First-principles data

| Compound | Symmetry | System | Theory | Remark | Result | experiment |
|---|---|---|---|---|---|---|
| Pt2B2N | I4/mmm | (112) surface | GGA-PBE | - | vacuum work function 5.27 eV | - |
| Ge: germanium with 1 B, 1 C and 1 H added, and 2 Ge removed, structure 6b3267 | - | - | Our DFT code (PBEsol) | - | energy difference ΔE with respect to the starting configuration 0.01 eV | - |
| Li2HfF6 | P-31m, #162 | - | r²SCAN | - | volumetric mass density 5.21 g/cm3; formation energy with respect to competing phases -41 meV atom⁻¹ | - |
| PaUAs4 | P2_1/m, #11 | - | r²SCAN | - | formation energy from the elements -0.98 eV/atom | - |
| CsPb4LaF12 | C2/m, #12 | element: F, temperature: 800, vacancies: 0 | PET-MAD corrected by r2SCAN, by classical dynamics | - | log₁₀ F tracer diffusivity (or upper bound) in the defect-free crystal at 800 K from MD with a DFT-corrected potential -4.91 cm²/s; base-10 logarithm of the partial ionic conductivity of fluorine at 800 K with no defects introduced (value or upper bound) 0.19 log₁₀ of S/cm; activation energy for F diffusion in the perfect crystal from MD with a DFT-corrected potential 0.27 eV | - |
| Ag2SiO3 | P2_12_12_1, #19 | - | r2SCAN+rVV10 | - | volumetric mass density 6.11 g/cm3; formation energy with respect to competing phases 9 meV atom⁻¹; E_coh per atom 4.88 eV/atom | density = 6070 kg/m³ (orthorhombic) |
| Nb5Ga4 (10-10) surface | P6_3/mcm, #193 | another termination | r²SCAN | - | surface formation energy 2.22 J/m^2 | - |
| β-NaFeO2-type LiGaS2 | - | - | r2SCAN+rVV10 | - | formation energy from the elements -1.19 eV/atom | - |
| Ni9Si4B2 | I-42m | interstitial H | r²SCAN | - | Eb of one added H atom -0.76 eV; volume occupied by a single inserted H atom 2.9 Å³; H-induced change in net cell magnetic moment (one atom added) 0.00 μ_B | - |
| Li2RaBaH6 | P4/mmm, #123 | - | DD-r2SCANH with spin-orbit coupling | - | computed band gap 4.15 eV | - |
| Cr2B (211) surface | I4/mcm, #140 | non-spin-polarized | GGA-PBE | - | surface formation energy 3.38 J/m^2 | - |
| NaTa(BO3)2 | R-3 | - | HSE | - | computed band gap 5.69 eV | - |
| HeY3Zr5C7 | Pmmm, #47 | - | r²SCAN | - | net magnetization 0.00 μB per atom | - |
| LaS (10-12) surface | P6_3/mmc, #194 | - | r²SCAN | - | surface formation energy 0.87 J/m^2 | - |
| Ge, doped with 10^20.48 cm⁻³ Ga, grown at 750 °C | - | - | VASP (PBEsol with hybrid band edges) | - | log10 hole carrier concentration (cm-3) 20.48; thermal ionisation energy of the acceptor 0.00817 eV | - |
| As2O3 | Cc | - | r²SCAN | - | average volume per atom 17.1 Å^3/atom | As2O3 (P21/c): volume = 15.74 Å³/atom (diffraction) |
| (Mg, In)-codoped AlN (10^15.7 and 10^19 cm⁻³, respectively) grown at 1100 °C with anion share 1 under a hydrogen partial pressure of 10^0 bar and post-annealed at 850 °C | - | - | HSE (33% exact exchange) | hydrogen from H2 or its compound with the anion, whichever gives it the lower chemical potential | thermal ionisation energy of the acceptor 0.908 eV | - |
| BaAl4 | I4/mmm | (100) surface | GGA-PBE | - | surface formation energy 0.77 J/m^2 | - |
| TbNi2B6 | Immm | - | r²SCAN | - | average volume per atom 9.0 Å^3/atom | - |
| K6Zn2O5 | C2/m, #12 | - | r²SCAN | - | formation energy from the elements -1.41 eV/atom | - |
| EuF3 | Cmcm, #63 | - | a learned potential, on slabs that it relaxed and DFT didn't | - | area-weighted surface energy of the Wulff shape (MLIP-relaxed slabs, no DFT relaxation) 0.68 J/m^2; fractional contribution of the dominant facet family to the Wulff surface area, using MLFF-relaxed rather than DFT-relaxed slabs 32 %; equilibrium crystal shape (ECS) flatness (slabs relaxed by ML potential, not DFT) 1.37; equilibrium crystal shape (ECS) elongation from MLFF-relaxed slabs without DFT relaxation 1; Wulff particle sphericity Ψ (surface slabs relaxed by a machine-learning force field, not DFT) 0.89 | - |
| Pr2Co2I | P63/mmc | - | r²SCAN | - | volumetric mass density 6.81 g/cm3; formation energy with respect to competing phases -74 meV atom⁻¹; DOS(EF) 0.52 per eV per atom | - |
| Ca2OsIr (110) surface | Fm-3m, #225 | - | r2SCAN+rVV10 | - | surface formation energy 0.07 J/m^2 | - |
| fluorine on the Si(111) surface strained by −2% | - | - | VASP (PBE) | - | E_graft -0.831 eV per site | - |
| CaInI3 | Cmcm, #63 | - | HSE | - | net magnetization 0.00 μB per atom | - |
| Sr3O(OH)4 | R-3m, #166 | - | PET-MAD, harmonic (on a structure that the potential relaxed and DFT didn't) | - | lowest zone-center optical phonon frequency (MLIP, imaginary shown as negative) 25 cm^-1; ω_max(Γ) (MLIP, no LO-TO splitting) 3830 cm^-1; lowest cell-doubling zone-boundary phonon frequency (MLIP, imaginary modes shown as negative) 15 cm^-1; frequency of the most unstable phonon mode with a machine-learned interatomic potential (negative, or 0 if all modes are stable) 0 cm^-1; phonon ω_max (MLIP) 3840 cm^-1; average vibrational frequency calculated with a machine-learned force field 677 cm^-1 | - |
| Cu2RhIrO4 | R-3m, #166 | hydrogen interstitial | r2SCAN, against HSE06's band edges | - | donor transition level below the conduction band minimum 1.81 eV; distance of the deepest charge transition level from the closer band edge 0.32 eV | - |
| surface with HO–Si(CH2)(O)–O–Si–CCH dimers under +0.5% strain | - | - | GGA-PBE | - | steric and strain contribution to the energy 1.41 eV per dimer | - |
| La6Ni4RuAl3Sn | P-6m2, #187 | - | r²SCAN | - | net magnetization 0.00 μB per atom | - |
| Nd3Cu4Ge4 (011) surface | Immm, #71 | - | PET-MAD (on structures that it relaxed, not DFT) | - | activation energy for dissociative chemisorption of H2(g) (ML potential energies and geometries) 0.00 eV; activation energy for H2* dissociation (ML potential energies and geometries) 0.09 eV | - |
| δ-LiAlO2 | - | - | r²SCAN | - | volumetric mass density 3.53 g/cm3; formation energy with respect to competing phases 35 meV atom⁻¹; E_coh per atom 5.65 eV/atom | density = 3.51 g/cm³ (δ) |
| TmNi2P2 | Pnma, #62 | - | r²SCAN | 4f moments left out | net magnetization 0.00 μB per atom | - |